First-principles data

RhNaH$_{3}$ (space group #221)
functional: r²SCAN
V/N: 9 Å^3/atom

half-Heusler BiPdZr
functional: PBEsol
V/N: 22 Å^3/atom

Pd$_{2}$SrH$_{3}$ (space group #139)
functional: PBEsol
V/N: 12 Å^3/atom

BaRbAs (space group #216)
functional: r2SCAN+rVV10
V/N: 41 Å^3/atom

boron oxide (space group #169)
functional: r²SCAN
V/N: 7 Å^3/atom
lab value: B2O3 (P3121): volume 9.05 Å³/atom (diffraction)

NaHS·H$_{2}$O (space group #12)
functional: rev-vdW-DF2
V/N: 15 Å^3/atom

YPS (space group Pnma)
functional: r²SCAN
V/N: 20 Å^3/atom

SnYbGe (space group #63)
functional: r²SCAN
V/N: 24 Å^3/atom

SnMgBa (space group #129)
functional: r²SCAN
V/N: 33 Å^3/atom

TaNiTe$_{5}$ (space group #63)
functional: r2SCAN+rVV10
V/N: 27 Å^3/atom

TaBa$_{2}$TlO$_{6}$ (space group #12)
functional: r²SCAN
V/N: 15 Å^3/atom

CuAcPbS$_{3}$ (space group #63)
functional: r²SCAN
V/N: 25 Å^3/atom

xenon dichloride (space group #139)
functional: r2SCAN+D3
V/N: 43 Å^3/atom

Ga$_{4}$ZnAs$_{4}$Te (space group #44)
functional: r²SCAN
V/N: 24 Å^3/atom

InRbBr$_{2}$ (space group #38)
functional: r2SCAN+rVV10
V/N: 35 Å^3/atom

rubidium magnesium iodide (space group #194)
functional: r2SCAN+rVV10
V/N: 39 Å^3/atom

KBeVO4 (space group I-4)
functional: r²SCAN
V/N: 15 Å^3/atom

ZnBaLi$_{8}$ (space group #166)
functional: r²SCAN
V/N: 24 Å^3/atom

hydrogen chloride (space group #176)
functional: PBE+D3
V/N: 20 Å^3/atom
lab value: HCl (Cmc21): volume 19.77 Å³/atom (diffraction)

SnLi$_{2}$O$_{2}$ (space group #15)
functional: r2SCAN+rVV10
V/N: 12 Å^3/atom

Cu$_{2}$KS$_{2}$ (space group #164)
functional: r2SCAN+rVV10
V/N: 19 Å^3/atom

KSn2Br5 (space group I4/mcm)
functional: r2SCAN+rVV10
V/N: 31 Å^3/atom

CaBeSi (space group P4/nmm)
functional: r²SCAN
V/N: 18 Å^3/atom

Y2O2Te (space group I4/mmm)
functional: r2SCAN+rVV10
V/N: 19 Å^3/atom